Simulation summary

cubic BaF2 / BLYP / high-frequency dielectric constant 2.28 [experiment: electronic permittivity = 2.15]
Cs2HgSn3Se8 (P2_12_12_1, no. 19) / optB88-vdW / volume per atom 33.9 Å³ per atom [experiment: volume = 33.20 Å³/atom (293 K, diffraction)]
orthorhombic ZnSiN2 / r2SCAN+D3 / formation energy per atom -1.02 eV per atom
pyrochlore Y2Ti2O7 / vdW-DF-cx / G (polycrystalline average) 106 GPa / E_iso 270 GPa / polycrystalline Poisson's ratio ν 0.272 / single-crystal elastic constant C11 349 GPa / single-crystal elastic constant C12 122 GPa / single-crystal elastic constant C13 122 GPa [experiment: C11 = 329.5 GPa (single crystal, resonant ultrasound spectroscopy)]
Nd10OSe14 (I41/acd) / r2SCAN+D4 / unit cell dimension a 15.674 Å / lattice constant c 20.727 Å [experiment: a = 15.598, c = 20.629 Å (293 K, diffraction)]
alpha′-NaV2O5 / LDA / V spin moment 0.00 Bohr magnetons
NbS2Cl2 (C2/m, no. 12) / PBEsol / unit cell dimension a 6.206 Å / lattice parameter b 11.025 Å / lattice constant c 7.072 Å / beta 109.05 deg [experiment: a = 6.278, b = 11.091, c = 6.693 Å (crystal structure determination, on the paper's own axes)]
Li2In2SiS6 (Cc, no. 9) / BLYP / unit cell dimension a 12.538 Å / lattice parameter b 7.302 Å / lattice constant c 12.535 Å / beta 109.96 deg [experiment: a = 12.074, b = 7.022, c = 12.08 Å (single crystal, 296 K, single-crystal diffraction, on the paper's own axes)]
C15 TmPt2 / rVV10 (remark: 4f moments left out) / total magnetic moment per atom 0.00 μ_B/atom
cotunnite-type SrH2 / HSE06+D3 / computed minimum direct band gap 4.94 eV
cubic Mg2Sn, structure from r2SCAN relaxation / r2SCAN with independent particles and HSE06's gap, where absorption reaches 1 per μm (remark: by direct transitions alone, 1.85 eV above the indirect gap) / computed optical energy gap 2.05 eV [experiment: band gap = 0.21 eV (antifluorite, 298 K)]
rock salt CaSe (Fm-3m, no. 225) / vdW-DF2 / G (polycrystalline average) 32.1 GPa / E_iso 78.2 GPa / polycrystalline Poisson's ratio ν 0.218 / single-crystal elastic constant C11 99.8 GPa / single-crystal elastic constant C12 19.5 GPa / single-crystal elastic constant C13 19.5 GPa